Computed values

crystal	symmetry	system	measured	theory	remark	result
Li2O	No. 62	(001) surface plane, 8.7 Å thick film	-	HSE12s	-	IP 4.9 eV
Sn2Si7C	R3m	-	-	PET-OMAD-S (machine-learned potential)	without LO-TO splitting	ω_max(Γ) 714 cm^-1
HfSb2	No. 129	-	-	DFT (r2SCAN)	-	a 4.131 Å; length of lattice vector c 8.520 Å; ρ 9.640 g/cm^3; avg. NN distance r_NN 2.980 Å; mean separation ⟨d⟩ between antimony and its 5 closest neighbors 3.010 Å
WTa8	No. 139	neutral O interstitial (O_i), 27 atoms per supercell	-	DFT (r2SCAN)	-	largest atomic shift in the host crystal 0.381 Å
AuBa2N	No. 160	-	-	r2SCAN+D4	-	formation energy from the elements -0.7 eV atom⁻¹
NbZrNO3	No. 4	(100) surface plane, 5.0 Å thick film	-	hybrid DFT (HSE06)	-	calculated bandgap energy 3.6 eV
Ga3CoSc	No. 221	neutral Sc antisite on the Ga site (Sc_Ga) (14-fold site), 30 atoms per supercell	-	DFT (r2SCAN)	-	near-Fermi-level density of states (DOS, window half-width ≈ 0.4 eV) 0.536 states/eV per atom
Ni3Co4	No. 71	(100) surface plane, 6.1 Å thick film	-	vdW-DF-cx	-	net magnetization 1.3 μB/atom
Pb2FeC6N6	No. 147	two-dimensional crystal, 2-layer	-	r2SCAN+rVV10	-	cleaving energy 0.8 J/m²
zircon-type VYbO4	-	(110) surface plane, 9.9 Å thick film	-	DFT (r2SCAN)	4f moments left out	net magnetization 0.0 μB/atom
GeSi3	No. 25	neutral Si-site vacancy (V_Si) (next to 1 Ge and 3 Si), 32 atoms per supercell	-	mBJ	doubtful: the moment doesn't fit the electron count, so bands are partly filled on this k-mesh	net spin magnetization integrated over the cell 1.031 μB; largest local magnetic moment (spin contribution) 0.213 μB
Ag4Pt	No. 166	Zn substitutional on Ag (Zn_Ag) (next to 12 Ag), on 1 of 28 sublattice sites	-	DFT (r2SCAN)	-	substitutional energy 0.0 eV
AgBa2O6I	No. 148	neutral Ag-site vacancy (V_Ag), 40-atom supercell, referenced to the pure elements	-	DFT (PBEsol)	-	defect formation energy 0.3 eV
CaYAsS	R3m	-	-	DFT (r2SCAN)	doubtful	effective mass of electrons 0.30 m0
SnAl3PdMg3Ge	No. 174	-	-	DFT (PBEsol)	-	near-Fermi-level density of states (DOS, window half-width ≈ 0.4 eV) 0.252 states/eV per atom; maximum phonon frequency at Γ (simulation cell) 310.0 cm^-1; formation energy referenced to the P-62m phases of Mg3PdAl3Ge2 and Mg3PdAl3Sn2 7.038 meV atom⁻¹
Ta4Rh3	P6/mmm	neutral O interstitial, 28-atom cell	-	r2SCAN+D3(BJ)-ATM	doubtful: the average over energy may be far from the value at the Fermi level itself, and can even change the other way	near-Fermi-level density of states (DOS, window half-width ≈ 0.4 eV) 0.637 states/eV per atom
Pb3SeTe2	No. 59	-	-	DFT (r2SCAN)	-	a 4.525 Å; b-axis lattice constant 6.450 Å; length of lattice vector c 13.60 Å; ρ 7.996 g/cm^3; avg. NN distance r_NN 3.161 Å; minimum nearest-neighbour distance 3.094 Å
PtMn2Cr	No. 123	neutral Pt-site vacancy (V_Pt), 32 atoms per supercell	-	DFT (r2SCAN)	-	near-Fermi-level density of states (DOS, window half-width ≈ 0.4 eV) 0.978 states/eV per atom; spin polarization around the Fermi energy 23.41 %; largest local magnetic moment (spin contribution) 4.085 μB
CmAs	-	(001)-oriented film, ~12 Å thick, outermost Cm replaced by Y	-	DFT (PBEsol)	-	avg. NN distance r_NN 2.866 Å; height difference Δz between the highest and lowest atoms 8.825 Å; substituent–host nearest-neighbor distance in the film 2.820 Å
InRh2Hf2	No. 127	(101) surface plane, 10.3 Å thick film	-	DFT (PBEsol)	-	WF 3.8 eV
Ni2Zr5	No. 15	-	-	DFT (PBEsol)	-	Debye temperature Θ_D from the average sound velocity 237.5 K
Cu2La2Mg	No. 127	neutral Cu-site vacancy (V_Cu), 30-atom supercell, referenced to the pure elements	-	PET-OMAD-S (machine-learned potential)	doubtful: it relaxed to a cell whose proportions differ from the given one's by over 8%	defect formation energy 0.1 eV
delafossite CoPdO2	No. 166	(11-20) surface plane, 4.2 Å thick film	CoPdO2 (R-3m): work function 7.8 eV (single crystal, (0001) face, scanning tunnelling microscopy)	DFT-LDA	-	WF 4.8 eV
Zn3Cu2Ag	No. 123	-	-	DFT (PBEsol)	without LO-TO splitting	ω_max(Γ) 215 cm^-1
PtRh3Ir3	No. 148	(10-11) surface plane, 11.2 Å thick film	-	DFT (r2SCAN)	-	near-Fermi-level density of states (DOS, window half-width ≈ 0.2 eV) 1.245 states/eV per atom
CaC2N2S2	No. 15	Y substitutional on Ca (Y_Ca), 25% Y-doped	-	DFT-LDA	doubtful	net spin magnetization integrated over the cell 0.333 μB; largest local magnetic moment (spin contribution) 0.142 μB
Nb2Ta2HfC5	No. 12	(010) surface plane, 9.0 Å thick film	-	hybrid DFT (HSE06)	-	near-Fermi-level density of states (DOS, window half-width ≈ 0.2 eV) 0.256 states/eV per atom
BiTlAg2Cl6	No. 146	neutral Ag-site vacancy (V_Ag) (site 2 of 2), 30 atoms per supercell	-	optB88-vdW	doubtful	net spin magnetization integrated over the cell 0.342 μB; largest local magnetic moment (spin contribution) 0.048 μB
MnSrTeO6	No. 149	(11-20) surface plane, 10.2 Å thick film	-	hybrid DFT (HSE06)	-	IP 7.4 eV
Ga5Al2As7	Imm2	Si substituting for Ga (site 3 of 3), 1 in 10	-	PET-OMat-S (machine-learned potential)	-	substitutional energy 1.0 eV
Sn2Ge2STe3	No. 8	-	-	PET-OMat-S (machine-learned potential)	-	volume per atom 29 Å³/atom
GaAg2BS4	No. 82	(100) surface plane, 8.2 Å thick film	-	r2SCAN+rVV10	-	IP 6.0 eV